Simulation summary

When TiNbO4 [R-3m] is calculated with MACE-MPA-0 (machine-learned potential) (remark: without LO-TO splitting), the highest zone-center phonon frequency is 490 cm⁻¹.
When Cd4Zn2S3Se3 [P3m1] is calculated with PET-OMAD-S+D3(BJ) (machine-learned potential) (remark: without LO-TO splitting), the highest zone-center phonon frequency is 315 cm⁻¹.
When TaSbS5 [I4mm] is calculated with MACE-MPA-0 (machine-learned potential) (remark: without LO-TO splitting), the highest zone-center phonon frequency is 443 cm⁻¹.
We ran GGA-PBE on Sr2CP2Cl2 [C2/m] (biaxial ε_∥ = -2%, (001) plane) (remark: without LO-TO splitting) and found that its highest zone-center phonon frequency is 1284 cm⁻¹.
We ran rev-vdW-DF2 on WMoSTe3 [P3m1] (remark: without LO-TO splitting) and found that its highest zone-center phonon frequency is 386 cm⁻¹.
When Sn2SiGeO8 [Immm] is calculated with GGA-PBE (remark: without LO-TO splitting), the highest zone-center phonon frequency is 773 cm⁻¹.
We ran GGA-PBEsol on rock-salt GaN [Fm-3m] (remark: without LO-TO splitting) and found that its highest zone-center phonon frequency is 242 cm⁻¹. As measured, GaN (F-43m) has a highest zone-centre phonon of 552 cm⁻¹.
We ran GGA-PBE on alpha-Ta2C [P-3m1] (biaxial ε_∥ = -1%, (0001) plane) (remark: without LO-TO splitting) and found that its highest zone-center phonon frequency is 661 cm⁻¹.
When PtHg2 [P4/mmm] (-1.5% uniaxial strain along [110]) is calculated with PET-MAD-S 1.6 (machine-learned potential) (remark: without LO-TO splitting), the highest zone-center phonon frequency is 165 cm⁻¹.
When ZrMoCu6 [Pmm2] is calculated with EAM (force field) (remark: without LO-TO splitting), the highest zone-center phonon frequency is 278 cm⁻¹.
When ordered Ge0.5Sn0.5O2 [Cmmm] (uniaxially strained by +3% along [010], zero transverse strain) is calculated with SevenNet-l3i5 (machine-learned potential) (remark: without LO-TO splitting), the highest zone-center phonon frequency is 716 cm⁻¹.
We ran GGA-PBEsol on TiIrO4 [Cmmm] (remark: without LO-TO splitting) and found that its highest zone-center phonon frequency is 770 cm⁻¹.
When TiTaCo2Si2 [P21/m] is calculated with PET-OMat-S (machine-learned potential) (remark: without LO-TO splitting), the highest zone-center phonon frequency is 433 cm⁻¹.
We ran GGA-PBEsol on CaPbZr2O6 [I-42m] (remark: without LO-TO splitting) and found that its highest zone-center phonon frequency is 791 cm⁻¹.
We ran GGA-PBEsol on KBaF3 [Pm-3m] (remark: without LO-TO splitting) and found that its highest zone-center phonon frequency is 472 cm⁻¹.
We ran PET-MAD-S 1.6 (machine-learned potential) on Cs2NaI3 [P-3m1] (remark: without LO-TO splitting) and found that its highest zone-center phonon frequency is 122 cm⁻¹.
We ran GGA-PBEsol on rock-salt BaS [Fm-3m] (uniaxially strained by +2% along [001], zero transverse strain) (remark: without LO-TO splitting) and found that its highest zone-center phonon frequency is 149 cm⁻¹. As measured, unstrained BaS (Fm-3m) has a highest zone-centre phonon of 150 cm⁻¹ (infrared reflection TO mode).
When Mg5S3SeTe [Imm2] is calculated with PET-OMat-S+D3(BJ) (machine-learned potential) (remark: without LO-TO splitting), the highest zone-center phonon frequency is 377 cm⁻¹.
When PNbS5 [Pm] is calculated with PET-MAD-S 1.6 (machine-learned potential) (remark: doubtful: it relaxed to a cell whose proportions differ from the given one's by over 8%; without LO-TO splitting), the highest zone-center phonon frequency is 633 cm⁻¹.
When ordered HgSe0.5Te0.5 [P-4m2] (+5.4% shear deformation between [110] and [001]) is calculated with PET-OMat-S+D3(BJ) (machine-learned potential) (remark: without LO-TO splitting), the highest zone-center phonon frequency is 151 cm⁻¹.
We ran rev-vdW-DF2 on SiZrN2 [P4/mmm] (remark: without LO-TO splitting) and found that its highest zone-center phonon frequency is 509 cm⁻¹.
We ran MACE-MPA-0 (machine-learned potential) on BaCaHf2O6 [P4/mmm] (remark: without LO-TO splitting) and found that its highest zone-center phonon frequency is 810 cm⁻¹.
We ran SevenNet-l3i5 (machine-learned potential) on Bi2OSeCl2 [P-4m2] (on the lattice of Bi2OSCl2) (remark: without LO-TO splitting) and found that its highest zone-center phonon frequency is 260 cm⁻¹.
When rutile TiO2 [P42/mnm] (+1.5% shear strain between [001] and [100]) is calculated with GGA-PBEsol (remark: without LO-TO splitting), the highest zone-center phonon frequency is 794 cm⁻¹. When unstrained TiO2 (rutile, P42/mnm) is measured, the highest zone-centre phonon is 826 cm⁻¹ (B2g, highest Raman-active mode).
When 4H-SiC [P63mc] is calculated with GGA-PBE (remark: without LO-TO splitting), the highest zone-center phonon frequency is 894 cm⁻¹. Experiment gives SiC (3-layer polytype, F-43m) a highest zone-centre phonon of 795 cm⁻¹ (Raman).
We ran GGA-PBEsol on ordered Hg0.5Zn0.5Te [R3m] (biaxial ε_∥ = +1.2%, (0001) plane) (remark: without LO-TO splitting) and found that its highest zone-center phonon frequency is 172 cm⁻¹.
When GeSi3 [P-4m2] (on the lattice of SnSi3) is calculated with GGA-PBEsol (remark: without LO-TO splitting), the highest zone-center phonon frequency is 425 cm⁻¹. Measurements on Si0.75Ge0.25 (diamond-type random alloy, Fd-3m) find a highest zone-centre phonon of 502 cm⁻¹ (film, 300 K, Raman scattering).
We ran PET-OMat-S (machine-learned potential) on HfTaN2 [P-3m1] (remark: without LO-TO splitting) and found that its highest zone-center phonon frequency is 463 cm⁻¹.
We ran LDA on matlockite (PbFCl) [P4/nmm] (remark: without LO-TO splitting) and found that its highest zone-center phonon frequency is 307 cm⁻¹.
We ran GGA-PBE on ordered Ga0.5Al0.5N [R3m] (remark: without LO-TO splitting) and found that its highest zone-center phonon frequency is 691 cm⁻¹.
We ran GGA-PBEsol on MgZnO2 [P3m1] (-3% uniaxial strain along [11-20]) (remark: without LO-TO splitting) and found that its highest zone-center phonon frequency is 552 cm⁻¹.
We ran PET-MAD-S 1.6 (machine-learned potential) on zinc-blende ZnS [F-43m] (+2% uniaxial strain along [111], other dimensions held) (remark: without LO-TO splitting) and found that its highest zone-center phonon frequency is 270 cm⁻¹. As measured, unstrained ZnS (F-43m) has a highest zone-centre phonon of 277 cm⁻¹ (Raman scattering at room temperature).